Calculated properties

MnNi2Zn2 (P2/m, No. 10) by DFT-r2SCAN => volume per atom 12.3 Å³ per atom
α-Na2S2 (P-62m, No. 189) by DFT-r2SCAN => volume per atom 22.3 Å³ per atom; vs lab value: Na2S2 (R-3m): volume 26.23 Å³/atom (diffraction)
Li2YAl (Cmcm, No. 63) by DFT-PBE => volume per atom 20.6 Å³ per atom
LiScBr3 (P-6c2, No. 188) by HSEsol => volume per atom 24.3 Å³ per atom